As measured, K (Im-3m) has a shear modulus of 1.3 GPa (bcc), a Young's modulus of 3.52 GPa, a C11 of 3.7 GPa (cubic, single crystal, 295 K) and a C12 of 3.14 GPa (bcc, single crystal, 298 K). Calculations on body-centered cubic elemental potassium with PBE+D3(BJ) yield a DOS within ~0.2 eV of EF of 0.738 states/eV per atom, an average vF of 8.206 10⁵ m/s, a G_VRH of 1.48 GPa, a modulus of elasticity (Hill average) of 3.97 GPa, an elastic stiffness coefficient c11 of 4.75 GPa and an elastic stiffness coefficient c12 of 3.86 GPa.

Experimentally, SiC (F-43m) has an electronic permittivity of 6.52 (3C) and a refractive index of 2.6 (zincblende). Experimentally, SiC (hexagonal (synthetic moissanite), P63mc) has a size of the birefringence of 0.043 (single crystal, at 589 nm). Calculations on 3C-carborundum in F-43m with PBEsol yield a one-third of the trace of the high-frequency dielectric tensor of 7.069, a polarization-averaged long-wavelength refractive index of 2.659 and a birefringence (ne − no) of 0.000.

With optB88-vdW, we obtain for tetragonal zirconium(IV) oxide (remark: doubtful) a reciprocal of the direction-averaged inverse hole effective mass of 1.555 m_e.

Calculations on PtNiCu in P3m1 with MACE-MPA-0 (machine-learned potential) yield a G_VRH of 72.43 GPa, a modulus of elasticity (Hill average) of 192.4 GPa, an elastic stiffness coefficient c11 of 325.8 GPa, an elastic stiffness coefficient c12 of 148.7 GPa, an elastic stiffness coefficient c13 of 114.9 GPa and an elastic stiffness coefficient c33 of 284.5 GPa.

With PBE+D3(BJ), we obtain for Mo2Se3Te in P-6m2 (P3m1 order with 15% unlike pairs) (remark: doubtful: the gap is so narrow that the bands may be inverted) a CBM effective mass of 0.65 m_e.

With r2SCAN, we obtain for AuInSbCl in R3m (under 1.5 GPa) a DOS within ~0.2 eV of EF of 0.418 states/eV per atom and an average vF of 6.725 10⁵ m/s.

With PBEsol, we obtain for a nanosheet of LuLaTe6 (biaxial in-plane strain ε = +2.4%) a strain energy of 14.90 meV atom⁻¹ and an average in-plane stress σ2D (+ tensile, − compressive) of 4.011 N/m.

Calculations on Nb2MoVS8 in Pm with PBEsol yield a theoretical density of 4.680 g/cm3, a mean nearest-neighbour distance of 2.372 Å, a lattice parameter a of 6.067 Å, a unit-cell edge length b of 3.206 Å, a c-axis length of 10.75 Å and a ∠(a, c) of the conventional cell of 90.26 degrees.

Calculations on ScSi2NbO8 in I-4m2 (+1.2% equibiaxial strain in (001)) with PBE yield a strain energy of 3.037 meV atom⁻¹ and an average in-plane stress (σxx + σyy)/2 (tensile > 0) of 3.909 GPa.

With PBE, we obtain for Ba3RuTi2O9 in P4/mmm a volume of 13.0 Å³ per atom.

With PBEsol, we obtain for CdZrNi2In in Cmmm (-1% uniaxial strain along [001]) a DOS within ~0.2 eV of EF of 0.588 states/eV per atom.

Calculations on AlB3N3P in Pmm2 with GW (G0W0@PBEsol) yield a computed Eg (direct) of 2.454 eV.

With PW91, we obtain for KNaNiF4 in I4mm (-2% uniaxial strain along [110]) a net magnetic moment μ of 0.29 μB per atom.

With PBEsol, we obtain for InBAlAs3 in Imm2 a formation enthalpy of 0.01 eV per atom.

Calculations on SbGaN2 in P-4m2 with PET-OMat-S (machine-learned potential) yield a volume of 15.0 Å³ per atom.

Experiment gives Fe3Sn (P63/mmc) an ordered moment of 2.2 μB (for Fe, saturation magnetisation). Calculations on Fe3Sn in P63/mmc (spin-polarized, FM) with LDA yield a DOS within ~0.2 eV of EF of 0.706 states/eV per atom, a spin polarization near EF of -15.63 % and a maximum atom-resolved spin moment of 2.207 μ_B.